Q: What does MS0 give for rhombohedral Mg5Ag (R32) (constrained to the Mg5In lattice)?
A: The density of states within about 0.2 eV of the Fermi level is 0.329 states/eV per atom.

Q: What does LDA give for MgHfZnGa (Pmmm)?
A: The density of states within about 0.2 eV of the Fermi level is 0.345 states/eV per atom and the mean Fermi velocity is 6.189 10⁵ m/s.

Q: What does PBEsol give for tetragonal Hf3Ru2Au (P4/mmm) (constrained to the Hf3Ru2Cu lattice)?
A: The density of states within about 0.2 eV of the Fermi level is 0.480 states/eV per atom.

Q: What does r2SCAN+SOC give for LuIn2Te2S2 (Cm)?
A: The density of states within about 0.2 eV of the Fermi level is 0.315 states/eV per atom.

Task: estimate the WC result for trigonal Sc3GeTe2 (P-3m1) (constrained to the Y3GeTe2 lattice).
Answer: density of states within about 0.2 eV of the Fermi level 0.565 states/eV per atom

Q: What does r2SCAN+D3(BJ)-ATM give for A15 V3Si (Pm-3n) (uniaxial strain ε = -3% along [110])?
A: The density of states within about 0.2 eV of the Fermi level is 1.221 states/eV per atom, the energy relative to the unstrained cell is 3.364 meV/atom and the uniaxial stress, positive in tension is -4.567 GPa.

Q: What does OFR2 give for monoclinic AuGeSiP3 (Cm)?
A: The density of states within about 0.2 eV of the Fermi level is 0.110 states/eV per atom.

Task: estimate the r2SCAN+rVV10 result for tetragonal Cu3Al2 (I4/mmm) (constrained to the Pd3Al2 lattice).
Answer: density of states within about 0.2 eV of the Fermi level 0.203 states/eV per atom

Q: What does HSE06 give for tetragonal Sc3Ru2Tl (P4/mmm) (constrained to the Sc3Ru2Al lattice)?
A: The density of states within about 0.2 eV of the Fermi level is 0.319 states/eV per atom.

Task: estimate the vdW-DF2 result for HfVSe4 (P2/m).
Answer: density of states within about 0.2 eV of the Fermi level 0.528 states/eV per atom, spin polarisation near the Fermi level 74.77 %, shear modulus (Hill average) 15.77 GPa, Young's modulus (Hill average) 40.16 GPa, largest spin moment on one atom 1.326 μB and Poisson's ratio (Hill average) 0.273

Q: What does BEEF-vdW give for trigonal LaY2NO2 (P-3m1) (constrained to the LaSc2NO2 lattice)?
A: The density of states within about 0.2 eV of the Fermi level is 0.246 states/eV per atom.

Q: What does vdW-DF3-opt2 give for BaYNi2Si2 (P4mm)?
A: The density of states within about 0.2 eV of the Fermi level is 0.640 states/eV per atom.

Task: estimate the r2SCAN+SOC result for rhombohedral Ti2NAs (R3m).
Answer: density of states within about 0.2 eV of the Fermi level 0.185 states/eV per atom and mean Fermi velocity 3.886 10⁵ m/s

Q: What does vdW-DF-cx give for hexagonal Ta4NbN5 (P-6m2)?
A: The density of states within about 0.2 eV of the Fermi level is 0.040 states/eV per atom.

Task: estimate the WC result for orthorhombic Ga4NAs3 (Amm2) (constrained to the Al4NAs3 lattice).
Answer: density of states within about 0.2 eV of the Fermi level 0.137 states/eV per atom

Q: What does WC give for rhombohedral In2GaB6 (R-3m)?
A: The density of states within about 0.2 eV of the Fermi level is 0.268 states/eV per atom.

Task: estimate the r²SCAN result for rhombohedral CuAlTe2 (R3m) (uniaxial strain ε = +3% along [1-100]).
Answer: density of states within about 0.2 eV of the Fermi level 0.067 states/eV per atom, energy relative to the unstrained cell 4.978 meV/atom and uniaxial stress, positive in tension 1.946 GPa

Q: What does PBEsol give for monoclinic NiTi?
A: The density of states within about 0.2 eV of the Fermi level is 0.690 states/eV per atom and the mean Fermi velocity is 2.093 10⁵ m/s.

Q: What does r2SCAN+rVV10 give for rhombohedral Pb2Si3 (R-3m)?
A: The density of states within about 0.2 eV of the Fermi level is 0.054 states/eV per atom.

Task: estimate the r²SCAN result for orthorhombic Fe3CoNi2 (Pmmm).
Answer: density of states within about 0.2 eV of the Fermi level 0.756 states/eV per atom, spin polarisation near the Fermi level -65.81 % and largest spin moment on one atom 3.020 μB

Task: estimate the MVS result for ZnAlB4 (Immm).
Answer: density of states within about 0.2 eV of the Fermi level 0.119 states/eV per atom

Q: What does PBEsol give for cubic NbCo4Ga (F-43m)?
A: The density of states within about 0.2 eV of the Fermi level is 1.163 states/eV per atom, the shear modulus (Hill average) is 92.52 GPa, the Young's modulus (Hill average) is 246.3 GPa, the elastic constant C11 is 341.6 GPa, the elastic constant C12 is 193.1 GPa and the elastic constant C44 is 107.2 GPa.

Q: What does r2SCAN+SOC give for orthorhombic Hf2AlN (Immm)?
A: The density of states within about 0.2 eV of the Fermi level is 0.501 states/eV per atom and the mean Fermi velocity is 4.374 10⁵ m/s.

Task: estimate the vdW-DF-cx result for Heusler TiCo2Al (Fm-3m) (+2% uniaxial strain along [110], other dimensions held).
Answer: density of states within about 0.2 eV of the Fermi level 0.532 states/eV per atom, mean Fermi velocity 2.906 10⁵ m/s, spin polarisation near the Fermi level 48.99 % and largest spin moment on one atom 0.532 μB
Experiment gives unstrained TiCo2Al (Fm-3m) an ordered moment of 0.35 μB (for Co).

Task: estimate the PBEsol result for monoclinic Ca2HfTaN4 (P2/m).
Answer: density of states within about 0.2 eV of the Fermi level 0.185 states/eV per atom, shear modulus (Hill average) 150.1 GPa, Young's modulus (Hill average) 359.0 GPa, Poisson's ratio (Hill average) 0.196, longitudinal speed of sound in a polycrystal 6.868 km/s and transverse speed of sound in a polycrystal 4.223 km/s

Q: What does PBEsol give for monoclinic WNiSi2 (Cm)?
A: The density of states within about 0.2 eV of the Fermi level is 0.438 states/eV per atom, the mean Fermi velocity is 3.575 10⁵ m/s, the shear modulus (Hill average) is 77.03 GPa, the Young's modulus (Hill average) is 206.6 GPa, the Drude plasma energy (mean over directions) is 3.712 eV and the resistivity times mean free path, ρλ (mean over directions) is 15.61 10⁻¹⁶ Ω m².

Task: estimate the PBEsol result for L12 Pt3In (Pm-3m) (+2.25% uniaxial strain along [111]).
Answer: density of states within about 0.2 eV of the Fermi level 0.757 states/eV per atom, mean Fermi velocity 3.915 10⁵ m/s, energy relative to the unstrained cell 6.117 meV/atom and uniaxial stress, positive in tension 5.414 GPa

Q: What does HSEsol give for orthorhombic PtAg5 (Cmmm)?
A: The density of states within about 0.2 eV of the Fermi level is 0.225 states/eV per atom.

Task: estimate the r²SCAN result for MgCu2Cd (Fm-3m) (on the lattice of MgCu2In).
Answer: density of states within about 0.2 eV of the Fermi level 0.262 states/eV per atom and mean Fermi velocity 13.02 10⁵ m/s

Task: estimate the PBEsol result for B2 PdIn (uniaxial strain ε = -0.8% along [110]).
Answer: density of states within about 0.2 eV of the Fermi level 0.344 states/eV per atom, mean Fermi velocity 10.09 10⁵ m/s, energy relative to the unstrained cell 0.220 meV/atom and uniaxial stress, positive in tension -0.733 GPa

Task: estimate the r²SCAN result for rutile NbO2 (at 2.5 GPa).
Answer: density of states within about 0.2 eV of the Fermi level 0.462 states/eV per atom

Task: estimate the vdW-DF3-opt2 result for tetragonal MgTi2Mo (P4/mmm).
Answer: density of states within about 0.2 eV of the Fermi level 1.069 states/eV per atom and mean Fermi velocity 2.580 10⁵ m/s